Calculated properties

Q: What does WC give for K2FeGeTe4 (I-42m) (+0.5% uniaxial strain along [001])?
A: The magnetic moment is 0.5 μB/atom.

Q: What does r2SCAN-L give for Nb₂MoNi (P4/mmm, No. 123)?
A: The volume is 16 Å³/atom.

Task: estimate the optB88-vdW result for Nb₆InSn (Pm3̄, No. 200).
Answer: density of states within about 0.2 eV of the Fermi level 1.520 states/eV per atom

Q: What does DFT (PBEsol) give for RbKAuAs (P2₁/m, No. 11) ((010) in-plane biaxial strain of -1.5%)?
A: The energy relative to the unstrained cell is 1.990 meV/atom and the mean in-plane stress, positive in tension is -0.707 GPa.

Task: estimate the DFT (r2SCAN) result for Ru₂Co₂Ni (P2/m, No. 10) ((001) in-plane biaxial strain of -1%).
Answer: density of states within about 0.2 eV of the Fermi level 1.033 states/eV per atom, spin polarisation near the Fermi level -27.94 %, largest spin moment on one atom 2.063 μB, energy relative to the unstrained cell 4.191 meV/atom and mean in-plane stress, positive in tension -5.600 GPa

Task: estimate the HSE12s result for Cs₃RbTlBr₅ (P1, No. 1).
Answer: bulk modulus 11 GPa

Q: What does HISS give for Ag₂AlAsS₄ (P1, No. 1)?
A: The electron effective mass is 0.57 m_e.

Task: estimate the hybrid DFT (HSE06) result for Cd₂Zn₂STeSe₂ (Amm2, No. 38).
Answer: highest zone-centre vibration of the computed cell 265.8 cm⁻¹ and energy of mixing from Cd2Zn2STe3 and Cd2Zn2SSe3 in the Amm2 structure 14.09 meV/atom

Task: estimate the AM05 result for WC-type NbN.
Answer: volume 11 Å³/atom
When it is measured, the volume is 10.44 Å³/atom (diffraction).

Q: What does hybrid DFT (HSE06) give for YGaCO (R3̄m, No. 166)?
A: The formation energy is -1.5 eV/atom.

Q: What does DFT (PBEsol) give for BaHfN₂ (I4̄2d, No. 122)?
A: The volume is 19 Å³/atom.

Q: What does optB88-vdW give for ordered Ge₀.₆Si₀.₄ (R3̄m, No. 166)?
A: The formation energy is 0.0 eV/atom.

Q: What does rVV10 give for MgSnGe₂O₄ (I4mm, No. 107)?
A: The volume is 16 Å³/atom.

Q: What does r2SCAN+D3(BJ) give for InGaSSe₂ (Cc, No. 9) ((010) in-plane biaxial strain of -1.5%)?
A: The volume is 25 Å³/atom.

Q: What does DFT (r2SCAN) give for Nb₄VCr (Amm2, No. 38)?
A: The density is 8.118 g/cm³, the mean distance to the nearest neighbour is 2.651 Å, the lattice constant a is 3.185 Å, the lattice constant b is 4.619 Å, the lattice constant c is 13.20 Å and the mean distance from V to its 8 nearest neighbours is 2.761 Å.

Task: estimate the WC result for InGa₂Ge (P4/mmm, No. 123).
Answer: volume 20 Å³/atom

Q: What does r2SCAN+D3(BJ) give for KNa₂PO₃S (Cm, No. 8) ((001) in-plane biaxial strain of -1%)?
A: The mean electronic relative permittivity is 2.657 and the long-wavelength refractive index (mean over directions) is 1.630.

Task: estimate the DFT (r2SCAN) result for AgAl₃P₂Te₂ (P4̄m2, No. 115).
Answer: hole mass (harmonic mean over directions) 0.616 m_e

Q: What does PET-OMAD-S (machine-learned potential) give for Pb₄Si₃C (P3m1, No. 156)?
A: The elastic constant C44 is 9.48 GPa, the Poisson's ratio (Hill average) is 0.341, the longitudinal speed of sound in a polycrystal is 3.188 km/s, the transverse speed of sound in a polycrystal is 1.565 km/s and the elastic Debye temperature is 175.0 K.

Q: What does vdW-DF give for ordered Hf₀.₂₅Zr₀.₇₅O₂ (P1, No. 1) (remark: doubtful)?
A: The hole mass (harmonic mean over directions) is 2.551 m_e.

Task: estimate the PET-MAD-S 1.6+D3(BJ) (machine-learned potential) result for AsSeCl (P3m1, No. 156) ((0001) in-plane biaxial strain of +3%).
Answer: volume 25 Å³/atom

Task: estimate the DSH+SOC result for Sr₂AlNbO₆ (I4/m, No. 87) (+1.2% [110] uniaxial strain).
Answer: theoretical band gap 5.7 eV

Task: estimate the DFT (r2SCAN) result for CaLaAuGa (F4̄3m, No. 216).
Answer: formation energy -0.7 eV/atom

Q: What does PET-MAD-S 1.6 (machine-learned potential) give for La₄Y₄Bi₃Sb (I4mm, No. 107)?
A: The bulk modulus is 56 GPa.

Task: estimate the rev-vdW-DF2 result for Zn₂SnSiO₆ (R3, No. 146) (remark: doubtful: it includes the strain energy of another functional's geometry).
Answer: formation energy -2.0 eV/atom

Task: estimate the DFT (r2SCAN) result for ZrTiPt₂Si₂ (P4̄m2, No. 115) ((100) in-plane biaxial strain of -2.4%) (remark: doubtful).
Answer: static dielectric constant 20

Task: estimate the MACE-MPA-0 (machine-learned potential) result for ZrRhNiIn (F4̄3m, No. 216) (remark: without LO-TO splitting).
Answer: highest zone-center phonon 168 cm-1

Task: estimate the DFT (r2SCAN) result for ilmenite NiTiO₃ (R3̄, No. 148) (+3% [11̄00] uniaxial strain) (remark: not the ground state).
Answer: lowest optical phonon at the zone centre (negative if imaginary) 189.8 cm⁻¹

Task: estimate the SevenNet-0 (machine-learned potential) result for CaLa₂Zn₃ (P4/mmm, No. 123).
Answer: elastic constant C44 17.62 GPa, Poisson's ratio (Hill average) 0.331, longitudinal speed of sound in a polycrystal 3.445 km/s, transverse speed of sound in a polycrystal 1.732 km/s and elastic Debye temperature 194.8 K

Q: What does DFT (LDA) give for BaCa₄Cd (P4/mmm, No. 123) (under biaxial strain of +3% in the (001) plane, other dimensions fixed)?
A: The density of states within about 0.2 eV of the Fermi level is 1.218 states/eV per atom.

Q: What does DFT (LDA) give for RbLaSnBr₆ (P312, No. 149)?
A: The theoretical band gap is 3.1 eV.

Task: estimate the hybrid DFT (HSE06) result for Sc₂CuAgSe₄ (Cm, No. 8) (under an applied pressure of 6 GPa).
Answer: theoretical smallest direct gap 1.611 eV